Within SevenNet-l3i5+D3(BJ) (machine-learned potential), YSc4GaN6 (space group P4mm) is found to have an average volume per atom of 12 A^3/atom.

Within PBE+D3(BJ), Sn3Se4Te2 (space group P-3m1) is found to have an average volume per atom of 27 A^3/atom.

Within DFT (r2SCAN), In2NP (space group Pmn21) is found to have an average volume per atom of 20 A^3/atom.

Within GFN1-xTB (tight binding), GeSi11 (space group Pmm2, orthorhombic) (ε_[010] = +3%, uniaxial) is found to have an average volume per atom of 22 A^3/atom.

MnCoF4 (space group Cmmm, orthorhombic) (ε_[100] = +1.6%, uniaxial) was studied in DFT-PBEsol, where its average volume per atom equals 12 A^3/atom.

Rb3Bi (space group Fm-3m) (at 2 GPa) was studied in DFT-PBE, where its average volume per atom equals 41 A^3/atom.

When PbTe (Fm-3m) is measured, the volume is 33.61 Å³/atom (298 K, diffraction). rock-salt PbTe (space group Fm-3m) was studied in DFT-PBEsol, where its average volume per atom equals 33 A^3/atom.

Within PET-MAD-S 1.6 (machine-learned potential), B5N2Sb2As (space group C2) is found to have an average volume per atom of 12 A^3/atom.

Within PET-MAD-S 1.6 (machine-learned potential), ordered Zr0.5Ti0.5N (space group P-6m2, hexagonal) is found to have an average volume per atom of 11 A^3/atom.

Within DFT-PBEsol, Ni3Cd3Te4 (space group Pm, monoclinic) (-2.4% equibiaxial strain in (010)) is found to have an average volume per atom of 21 A^3/atom.

CrMnPGe (space group Cm, monoclinic) (ε_[100] = -2%, uniaxial) was studied in MACE-MPA-0 (machine-learned potential) (remark: doubtful: it relaxed to a cell whose proportions differ from the given one's by over 8%), where its average volume per atom equals 13 A^3/atom.

Ga3AlAs4 (space group Pm) (+2% biaxial strain in the (001) plane) was studied in DFT-PBEsol, where its average volume per atom equals 24 A^3/atom.

Within DFT-PBE, ErPrCo12P7 (space group P-6, hexagonal) is found to have an average volume per atom of 12 A^3/atom.

TeSnO4 (space group Cmmm, orthorhombic) was studied in DFT-PBEsol, where its average volume per atom equals 13 A^3/atom.

Within DFT-PBEsol, Co4GaGe3 (space group R3, rhombohedral) (-2% equibiaxial strain in (11-20)) is found to have an average volume per atom of 12 A^3/atom.

Ni3SeO6 (space group R3, rhombohedral) was studied in DFT (r2SCAN) (remark: not the ground state), where its average volume per atom equals 10 A^3/atom.

Within DFT-PBEsol, InY2AlN4 (space group P3m1) is found to have an average volume per atom of 15 A^3/atom.

Within PET-OMat-S (machine-learned potential), Fe3PtNi8 (space group Pmmm, orthorhombic) (+3% equibiaxial strain in (100)) is found to have an average volume per atom of 12 A^3/atom.

In experiments on Nb3Pb (Pm-3n), the volume is 18.96 Å³/atom (diffraction). Within DFT (r2SCAN), Nb3Pb (space group Pm-3m) is found to have an average volume per atom of 19 A^3/atom.

Measurements on unstrained Sr2Pd2In (C2/c) find a volume of 25.54 Å³/atom (diffraction). Within r2SCAN+rVV10, Sr2Pd2In (space group C2/c, monoclinic) (ε_[001] = +1.6%, uniaxial) is found to have an average volume per atom of 25 A^3/atom.

Fe2ZrSi2 (space group I4/mmm, tetragonal) was studied in DFT-PBEsol, where its average volume per atom equals 14 A^3/atom.

ZrSSe (space group P-6m2, hexagonal) was studied in DFT (LDA), where its average volume per atom equals 22 A^3/atom.

In2AlP3 (space group P3m1, trigonal) was studied in DFT-PBE, where its average volume per atom equals 24 A^3/atom.

In the lab, unstrained BiI (C2/m) shows a volume of 39.78 Å³/atom (diffraction). β-BiI (+4.5% equibiaxial strain in (001)) was studied in PBE+D3(BJ), where its average volume per atom equals 42 A^3/atom.